## MgCdSeTe (R3m), on the lattice of MgZnSeTe
DD-r²SCANH results
theoretical smallest direct gap: 2.596 eV

## Pb5SeTe4 (C2/m), +3% biaxial strain in the (010) plane
DFT (r2SCAN) results
theoretical smallest direct gap: 0.977 eV

## B3N2As (I-4m2)
hybrid DFT (HSE06) results
theoretical smallest direct gap: 2.002 eV

## Li2BaTiO4 (I-42m), +0.75% uniaxial strain along [001]
DFT-LDA results
theoretical smallest direct gap: 4.720 eV

## chalcopyrite AgAlS2 (I-42d), +1.2% biaxial strain in the (001) plane
DD-PBE0 results
theoretical smallest direct gap: 3.231 eV
experiment: AgAlS2 (I-42d): band gap 3.19 eV (the energy of the direct band-edge exciton, at 300 K, by thermoreflectance spectroscopy, on a single crystal)

## CaMg2Sb2 (P-3m1), +1% biaxial strain in the (0001) plane
HSE06@PBE results
theoretical smallest direct gap: 1.766 eV

## Mg3Zn5S5Se3 (P3m1)
GAM results
theoretical smallest direct gap: 1.897 eV

## CsCdTlF4 (I4mm)
GW (G₀W₀@PBEsol) results
theoretical smallest direct gap: 6.616 eV

## Rb3TlCl4 (I4/mmm), +3% biaxial strain in the (100) plane, other dimensions held
rev-vdW-DF2 results
theoretical smallest direct gap: 3.782 eV

## Cd3HgS2Se2 (R3m), +3% biaxial strain in the (10-10) plane, other dimensions held
hybrid DFT (HSE06) results
theoretical smallest direct gap: 0.938 eV
energy relative to the unstrained cell: 17.76 meV/atom
mean in-plane stress, positive in tension: 3.257 GPa

## Cd2Hg3STe4 (Cm), -2.4% uniaxial strain along [010]
PBEsol0+SOC results
theoretical smallest direct gap: 0.674 eV
energy relative to the unstrained cell: 2.889 meV/atom
uniaxial stress, positive in tension: -1.245 GPa

## inverse spinel magnesium gallate (Imma)
DFT (PBEsol) results
theoretical smallest direct gap: 2.644 eV